DFT results

With GGA-PBE, we obtain for the (11-20) surface of NiAs-type CrSb (P63/mmc) (6.0 Å film) a magnetization M of 1.54 μB/atom.
With GGA-PBEsol, we obtain for the point defect Sn_Nb in WC-type niobium nitride (under +0.75% of biaxial strain in the (0001) plane, 25% Sn) a DOS within ~0.4 eV of EF of 0.279 states/eV per atom.
Calculations on the H₄NBr phase IV(110) surface (8.4 Å film) with GGA-PBEsol yield a specific surface energy of 0.19 J m-2.
With GGA-PBEsol, we obtain for a neutral O vacancy in TiO2 (P6422) (27-atom cell, O-rich) a ΔEf of 6.10 eV.
With PBE+D3(BJ), we obtain for an atomically thin sheet of arsenic selenide (As₂Se₃) an electron affinity of 3.75 eV.
Calculations on the Ga₂InP₂As(100) surface (Imm2) (6.1 Å film) with GGA-PBE yield an electron affinity of 4.62 eV.
With optB88-vdW, we obtain for the (100) surface of Ta2TiC3 (C2/m) (19.8 Å film) a work function φ of 4.01 eV.
Calculations on Zn₆Mg₆S₅ClSe₆ (P3m1) (middle pair) with r2SCAN+D3(BJ)-ATM (remark: doubtful) yield a defect–defect interaction energy (negative if attractive) of -0.047 eV.
With HSE06@PBE, we obtain for a sheet of GeBi2Te4 (remark: doubtful) a valence band maximum below the vacuum level of 4.84 eV.
With PBE+D3(BJ), we obtain for an atomically thin sheet of Bi₃Tl₂Pt₄I₃ (Cm) (2 layers) (remark: doubtful) an electron affinity of 3.89 eV.
With PET-OMat-S (machine-learned potential), we obtain for the AlBP₂(010) surface (Cm) (8.3 Å film) a specific surface energy of 0.64 J m-2.
Calculations on a (010)-cut slab of InScYN₃ (about 7 Å thick (on the ordered crystal's own axes)) with HSE yield a valence band maximum below the vacuum level of 4.47 eV.
Calculations on an atomically thin sheet of H₂CdO₂ (P-3m1) (2 layers) with HSE06@PBE yield a computed lowest direct band-gap energy E_dir of 3.621 eV.
Calculations on AlYLiSi₂ (Imm2) with PET-OMat-S (machine-learned potential) yield a lowest zone-center optical phonon frequency (negative if imaginary) of 101.1 cm⁻¹.
With GGA-PBEsol, we obtain for the L12 Ni₃Pt(111) surface (10.6 Å film) (remark: doubtful) a DOS within ~0.2 eV of EF of 1.741 states/eV per atom.
Calculations on the Al₄Sr(100) surface (I4/mmm) (6.6 Å film) with GGA-PBE yield a work function φ of 3.49 eV. In experiments on Al4Sr (body-centred tetragonal, I4/mmm), the work function is 3.05 eV (film, (001) face, UPS secondary electron cutoff).